Computed values

At the r²SCAN level, Al₃As₂Sb [No. 156] shows a theoretical bandgap of 1.05 eV.
According to rVV10, 2H-TaS2 [P63/mmc] (-1.5% uniaxial strain along [1-100]) has a lowest zone-center optical phonon frequency (negative if imaginary) of 24.92 cm-1.
According to GGA-PBEsol, Ca₂AgIn [No. 225] has a C44 of 33.78 GPa, a Drude plasma energy ħω_p averaged over directions of 5.485 eV, a ρ0λ averaged over transport directions of 11.79 10⁻¹⁶ Ω m², a ν (Hill average) of 0.298, a longitudinal wave speed cL in a polycrystal of 3.693 km s⁻¹ and a shear sound speed (polycrystalline) of 1.980 km s⁻¹.
At the TM level, K2TlTaSe4 [I-42m] shows a heat of formation of -0.94 eV/atom.
According to HISS, Ag₂InGaTeSe₃ [No. 1] has a bulk modulus B0 of 52 GPa.
At the GGA-PBEsol level, Ga₂B₃As₃Sb₂ [No. 44] (at 16 GPa) shows a theoretical bandgap of 0.00 eV.
At the r²SCAN level, FePd₃ [No. 139] shows a heat of formation of -0.16 eV/atom. In the lab, FePd3 (Pm-3m) shows a formation enthalpy of -63.99 kJ/mol (high-temperature direct synthesis calorimetry).
According to optB88-vdW, Ag₂LiAsTe₂Se₂ [No. 5] (remark: doubtful: it includes the strain energy of another functional's geometry) has a heat of formation of -0.18 eV/atom.
According to PBEsol+DMFT, MoWO₅ [No. 38] has a largest persistent d-electron local moment in the paramagnet of 0.321 Bohr magnetons, a largest instantaneous d-shell magnetic moment of 1.663 Bohr magnetons and a ratio of the quasiparticle effective mass to the band mass of 1.246.
At the GGA-PBEsol level, Mg₂SnPbS₂Se₂ [No. 8] (-1% [001] uniaxial strain) (remark: doubtful) shows an ε(0) of 50.3.
According to HSE06+D3(BJ), AlNH2 [Cm] has a theoretical Eg (direct) of 5.587 eV.
At the MS2 level, TaGe [Fm-3m] shows a density of states within about 0.2 eV of the Fermi energy of 0.601 states/eV per atom and a mean Fermi speed of 6.105 10⁵ m/s.
According to r²SCAN, Hg₂ZnSeTe₂ [No. 44] (uniaxial ε_[100] = -3.6%, ε⊥ = 0) (remark: without LO-TO splitting) has a highest-frequency Γ mode without LO–TO splitting of 191 cm-1.
At the HSE level, Zn₄Cd₂Te₅Se [No. 8] shows a theoretical bandgap of 1.62 eV.
At the HSE level, NbSiBi [No. 129] shows a theoretical bandgap of 0.00 eV.
According to r²SCAN, Cs₆Au₂IBr₃ [No. 5] has a unit cell dimension a of 9.049 angstrom, a lattice parameter b of 15.69 angstrom, a lattice constant c of 9.043 angstrom, a D_calc of 4.277 g cm⁻³, a mean distance to the closest neighbouring atom of 3.637 angstrom and a β (conventional cell) of 109.6 deg.
According to r²SCAN, Li₂HgSiSe₄ [No. 121] has a lowest zone-center optical phonon frequency (negative if imaginary) of 41.65 cm-1, a directionally averaged lattice thermal conductivity κL at room temperature of 2.135 W m-1 K-1, a basal-plane (⊥ c) lattice thermal conductivity at room temperature of 2.325 W m-1 K-1 and an isotopically pure lattice thermal conductivity κ_pure at room temperature, averaged over x, y and z of 2.170 W m-1 K-1.
According to LDA, rock-salt PbSe [Fm-3m] has a volume of 27.0 A^3/atom. Measurements on PbSe (Fm-3m) find a volume of 28.71 Å³/atom (diffraction).
According to r²SCAN, Cd3Hg2Se3Te2 [Cm] has a D_calc of 6.498 g cm⁻³, a mean distance to the closest neighbouring atom of 2.695 angstrom, a unit cell dimension a of 23.20 angstrom, a lattice parameter b of 4.473 angstrom, a lattice constant c of 6.295 angstrom and a β (conventional cell) of 105.7 deg.
According to GGA-PBEsol, Pt4Cu [I4/mmm] (remark: without LO-TO splitting) has a highest-frequency Γ mode without LO–TO splitting of 232 cm-1.
According to HSE, RbLaSTe [No. 160] has a theoretical bandgap of 2.41 eV.
According to HSE, In2SnBi2 [C2/m] (+1% biaxial strain in the (100) plane, other dimensions held) (remark: doubtful) has a density of states within about 0.2 eV of the Fermi energy of 0.390 states/eV per atom.
At the r²SCAN+D3(BJ)+SOC level, MgZr₂In [No. 65] shows a theoretical bandgap of 0.00 eV.
At the GGA-PBEsol level, K₃InBr₄ [No. 139] (+1.2% equibiaxial strain in (001)) shows a strain energy per atom of 1.299 meV atom⁻¹ and an average in-plane normal stress (+ tensile, − compressive) of 0.478 GPa.